Calculated properties

## TaLiO3 (space group Pnma, #62), under 12 GPa pressure
PET-OMat-S (machine-learned potential) results
mean atomic volume: 8.8 A^3/atom
observed: TaLiO3 (R3c) at ambient pressure: volume 10.56 Å³/atom (diffraction)

## CoIrLaSi2 (space group I-4m2, #119)
r2SCAN results
mean atomic volume: 16.9 A^3/atom

## Ga2Se2Te (space group I41md, #109), -1% equibiaxial strain in (100)
PBEsol results
mean atomic volume: 27.9 A^3/atom
observed: unstrained Ga2Se2Te (I41md): volume 28.26 Å³/atom (diffraction)

## LiCsTeBr4Cl2 (space group C2, #5)
PBEsol results
mean atomic volume: 35.7 A^3/atom

## In7N2P2Sb3 (space group R3m)
r2SCAN results
mean atomic volume: 26.3 A^3/atom

## Mn2Pt10AsP (space group I4/mmm), spins ferromagnetic
HSE06 results
mean atomic volume: 15.4 A^3/atom

## SnC2N4 (space group Pn-3m, #224)
WC results
mean atomic volume: 28.8 A^3/atom

## Mg3GeS2Se2 (space group Cmmm, #65)
PET-OMat-S (machine-learned potential) results
mean atomic volume: 20.1 A^3/atom

## LiZr4 (space group C2/m, #12)
SOGGA results
mean atomic volume: 20.6 A^3/atom

## HfPdAg (space group I4mm)
PBEsol results
mean atomic volume: 17.1 A^3/atom

## In3Ni2Ag4Au3 (space group P3m1, #156)
r2SCAN results
mean atomic volume: 17.6 A^3/atom

## AgPt2PdO6 (space group Cmmm, #65)
PET-MAD-S 1.6 (machine-learned potential) results
mean atomic volume: 11.6 A^3/atom

## HfGe2 (space group Cmcm, #63), +1.5% [100] uniaxial strain
PBEsol results
mean atomic volume: 17.6 A^3/atom
observed: unstrained HfGe2 (Cmcm): volume 18.03 Å³/atom (diffraction)

## Al4MgLi (space group F-43m, #216)
MACE-MPA-0 (machine-learned potential) results
mean atomic volume: 18.6 A^3/atom

## ordered In0.8Al0.2P0.6Sb0.2As0.2 (space group Cc, #9), P1 ordered phase, 100% dissimilar pairs
PET-MAD-S 1.6 (machine-learned potential) results
mean atomic volume: 26.8 A^3/atom

## Mn2Li14O9 (space group P-3, #147), +3% equibiaxial strain in (0001)
r2SCAN results
mean atomic volume: 9.6 A^3/atom

## Bi2TeI (space group R-3m, #166), -1.6% equibiaxial strain in (0001)
r²SCAN+D3(BJ) results
mean atomic volume: 37.8 A^3/atom

## Ag2CuPS4 (space group Fmm2)
r2SCAN results
mean atomic volume: 19.9 A^3/atom

## ZnMg2BN3 (space group P63/mmc, #194), -2.25% equibiaxial strain in (0001)
PBEsol results
mean atomic volume: 11.7 A^3/atom

## ordered Sn0.25Ge0.75Se0.5Te0.5 (space group Pm, #6)
rev-vdW-DF2 results
mean atomic volume: 26.7 A^3/atom

## ordered In0.625Ga0.125Al0.25Sb (space group Cm, #8)
PET-OMat-S (machine-learned potential) results
remark: doubtful: it relaxed to a cell whose proportions differ from the given one's by over 8%
mean atomic volume: 26.8 A^3/atom

## C10H4Cl2N2S (space group P-1, #2), under 3 GPa pressure
rVV10 results
mean atomic volume: 10.9 A^3/atom
observed: C10H4Cl2N2S (P-1) at ambient pressure: volume 13.25 Å³/atom (299 K, diffraction)

## Al3Ru4Ta (space group P4/mmm, #123)
PET-OMAD-S (machine-learned potential) results
mean atomic volume: 13.7 A^3/atom

## Mo5Nb2 (space group C2/m, #12), +3% equibiaxial strain in (001)
PBEsol results
mean atomic volume: 16.5 A^3/atom